Simulation summary

Ca3O4Zn (space group #221) / MACE-MPA-0+D3(BJ) (machine-learned potential) / ΔE_f: -2.76 eV atom⁻¹
elpasolite AlF6K2Na / PBE+D3 (remark: doubtful) / directionally averaged hole effective mass (harmonic mean): 3.947 m_0
AuCdSi (space group #69) / PBEsol / ρ: 10.16 g cm⁻³ / average nearest-neighbour interatomic distance: 2.675 Å / lattice parameter along the a axis: 5.580 Å / b-axis lattice constant: 8.271 Å / c-axis lattice parameter: 9.564 Å / average Au-site bond length (10 nearest neighbors): 2.792 Å
Hf2MoN4Zr (space group #187), P-6m2 configuration, 14% heteroatomic pairs / PBEsol / volume per atom: 11.4 Å^3/atom
ClMn2Sb (space group #187) / LDA / highest spin magnetic moment among all atomic sites: 4.400 μ_B
Ag5CuSn2 (space group P21/m) / PBEsol / theoretical energy band gap: 0.00 eV
h-BN (space group #194), (0001) biaxial strain, ε_∥ = +2.4%, ε_⊥ = 0 / vdW-DF-cx / theoretical energy band gap: 2.89 eV [experimental value: unstrained BN (h-BN, P63/mmc): band gap = 5.97 eV (approximate)]
MnNiSSe (space group #26), ε_[100] = +1%, uniaxial / PBEsol / lattice parameter along the a axis: 3.762 Å / b-axis lattice constant: 5.571 Å / c-axis lattice parameter: 6.495 Å / ρ: 5.482 g cm⁻³ / average nearest-neighbour interatomic distance: 2.210 Å / minimum first-shell distance around Se: 2.350 Å
ZrSiC2 (space group R3m), +2.25% uniaxial strain along [0001] / r²SCAN / average transverse strain: -0.531 %
GeO8Si2Zr (space group #12), at a pressure of 8 GPa / r²SCAN / d_max from O to its first coordination shell: 2.030 Å / volume strain ε_V: -2.777 %
GaAl7As4Sb4 (space group Cm) / optB88-vdW / average electron effective mass: 0.12 m_0
C7Si5 (space group #38), at a pressure of 1.5 GPa / rev-vdW-DF2 / volume per atom: 12.6 Å^3/atom
Al3P2As (space group P3m1) / r2SCAN+D3(BJ)-ATM / ΔE_f: -0.68 eV atom⁻¹
Al2AsSb (space group #160), under biaxial strain of -0.8% in the (0001) plane / PBE (remark: without LO-TO splitting) / highest-frequency Γ mode without LO–TO splitting: 349 cm⁻¹
Ba2Cl2O (space group #72) / LDA / volume per atom: 26.7 Å^3/atom
YSc2Ga3N6 (space group C2), +1.5% biaxial strain in the (010) plane / PBEsol / d_max from N to its first coordination shell: 2.380 Å / out-of-plane strain ε_⊥ for the (010) orientation: -0.789 %
S3TeW2 (space group #26), ε = -3.6% along [100], all other strain components zero / HSE06@PBE / theoretical lowest direct band-gap energy E_dir: 1.583 eV
Co2FeMoP2 (space group #189), ε_[0001] = +3%, uniaxial / r²SCAN / DOS near E_F (about ±0.4 eV): 0.575 states/eV per atom / spin polarisation near the Fermi level: -30.34 % / highest spin magnetic moment among all atomic sites: 2.613 μ_B
GaInSSe (space group #6), ε_[100] = +0.75%, uniaxial / PBE+D3(BJ) / directionally averaged hole effective mass (harmonic mean): 0.232 m_0 / strain energy per atom: 0.290 meV/atom / uniaxial stress (tension positive): 0.541 GPa
B6Ca (space group #221) / PBEsol / bulk modulus K: 153 GPa [experimental value: bulk modulus = 170 GPa (powder, synchrotron XRD in a diamond anvil cell at room temperature)]
O3W (space group #221) / GW (G0W0 from PBE) / theoretical energy band gap: 1.06 eV [experimental value: O3W (P21/c): band gap = 2.7 eV]
PdPt (space group #227) / LDA (remark: doubtful) / DOS near E_F (about ±0.4 eV): 1.529 states/eV per atom
O4TiZr (space group #119), ε_[001] = +1.5%, uniaxial / HSEsol / theoretical lowest direct band-gap energy E_dir: 3.891 eV [experimental value: unstrained O4TiZr (alloy, Pbcn): band gap = 3.65 eV (diffuse reflectance at room temperature)]
S2V, ultrathin sheet, uniaxial strain of +1.5% in the sheet plane, transverse to the shortest primitive vector / RPBE / magnetic moment: 0.32 μB per atom
Ba2Bi4MnRu (space group #119), under biaxial strain of +1.5% in the (001) plane / MACE-MPA-0 (machine-learned potential) / strain energy per atom: 1.761 meV/atom / mean in-plane stress σ_∥ (positive = tensile): 0.575 GPa
HgMg3S4 (space group #6), at a pressure of 4.5 GPa / HSE06@PBE / theoretical lowest direct band-gap energy E_dir: 2.980 eV
W3Ag (space group R-3m) / EAM (force field) / min. optical phonon freq. at Γ (imag. as negative): 81.89 cm⁻¹
trigonal Te, (0001) biaxial strain, ε_∥ = +2%, ε_⊥ = 0 / AM05 (remark: doubtful: the gap is so narrow that the bands may be crossed or inverted) / theoretical energy band gap: 0.06 eV [experimental value: unstrained Te (P3221): band gap = 0.32 eV]
BrCdSbSn (space group #59), ε_[010] = +1.5%, uniaxial / PBEsol+SOC / DOS near E_F (about ±0.2 eV): 0.284 states/eV per atom
BRe3 (space group #63), at a pressure of 3 GPa / r²SCAN / volume per atom: 12.2 Å^3/atom [experimental value: BRe3 (Cmcm) at ambient pressure: volume = 12.21 Å³/atom (diffraction)]
CFe4SnTi2 (space group #123), at a pressure of 5 GPa / SevenNet-l3i5 (machine-learned potential) (remark: doubtful: it relaxed to a cell whose proportions differ from the given one's by over 8%) / min. optical phonon freq. at Γ (imag. as negative): -308.1 cm⁻¹
Mg2O3Zn (space group #164) / GW (G0W0 from PBE) / theoretical energy band gap: 5.53 eV